Simulation summary

Formula & Case & Method & V/N [Å³ per atom] & measured \\
\hline
CuMoO4-III & -1% biaxial strain parallel to (001) & r2SCAN & 11.0 & unstrained CuMoO4 (P-1): volume 11.13 Å³/atom (diffraction) \\